Calculated properties

DFT-PBEsol run on ZnCd2O3 in Cc, #9, at 10 GPa (remark: without LO-TO splitting) finished: maximum zone-center phonon frequency (no LO-TO splitting) = 482 1/cm
r2SCAN+D3(BJ) run on PtPdNa4Se4 in Cm, #8 (remark: doubtful: it includes the strain energy of another functional's geometry) finished: excess enthalpy over a mechanical mixture of Cmc21 Na2PtSe2 and Cmc21 Na2PdSe2 = 0.042 meV/atom
PBEsol+DMFT run on RhNi3Mn2Sc2 in Fmmm, #69 finished: maximum dynamically screened moment of a d shell in the paramagnetic state = 3.635 μB, maximum equal-time d-shell moment = 3.768 μB
HSE06+D3(BJ) run on HfTiSe2Te2 in P-3m1, +0.5% uniaxial strain along [11-20] finished: D(E) averaged from about 0.2 eV below to about 0.2 eV above E_F = 0.287 states/eV per atom, elastic strain energy = 0.204 meV/atom, uniaxial tensile stress (negative in compression) = 0.551 GPa
HISS+SOC run on RuWO5 in Amm2 finished: D(E) averaged from about 0.2 eV below to about 0.2 eV above E_F = 0.167 states/eV per atom
MACE-MPA-0 (machine-learned potential) run on AuScTe2 in R3m, #160 finished: bulk modulus B_0 = 50 GPa
hybrid DFT (HSE06) run on Ni3Ru3MoTi in P4mm, #99 finished: calculated band gap = 0.0 eV
EV93 run on sanmartinite (WZnO4) finished: calculated band gap = 3.1 eV
rigid-ion Morse (force field) run on Mg4SnSiO8 in F-43m finished: bulk modulus B_0 = 149 GPa
DFT-PBEsol run on chalcopyrite AlAgSe2, ε_[001] = +1%, uniaxial finished: V/N = 24 Å³/atom; vs lab value: unstrained AlAgSe2 (I-42d): volume 23.83 Å³/atom (diffraction)
DFT (r2SCAN) run on ZnTe in F-43m finished: calculated band gap = 1.8 eV; vs lab value: band gap 2.3 eV (zincblende)
r2SCAN-L run on SnRh2Y in I4/mmm, #139 finished: V/N = 18 Å³/atom
DFT (LDA) run on NaSbOCl4 in C2/m, #12 finished: min. optical phonon freq. at Γ (imag. as negative) = -131.2 1/cm
DFT (LDA) run on AlRuLa2O6 in R-3, #148 (remark: doubtful: it includes the strain energy of another functional's geometry) finished: ΔE_f = -3.1 eV per atom
hybrid DFT (HSE06) run on InGa2AlP4 in P-42m finished: calculated band gap = 2.2 eV
DFT-PBEsol run on ordered NaLi2As0.5Sb0.5 in Pmm2, #25 (remark: doubtful) finished: static relative permittivity = 15